* NaI (space group F-43m): r2SCAN+rVV10 (remark: without LO-TO splitting) highest Γ-point phonon frequency 151 1/cm; vs experiment: NaI (Fm-3m): highest zone-centre phonon 115 cm⁻¹ (film, far-infrared transmission)
* cubic ScKCs2F6 (space group Fm-3m, No. 225): r²SCAN (remark: without LO-TO splitting) highest Γ-point phonon frequency 505 1/cm
* double perovskite TaScSr2O6 (space group P2_1/c, No. 14): GGA-PBEsol (remark: without LO-TO splitting) highest Γ-point phonon frequency 816 1/cm
* LiGa(CN2)2 (space group C2/m): r2SCAN+D4 (remark: without LO-TO splitting) highest Γ-point phonon frequency 2141 1/cm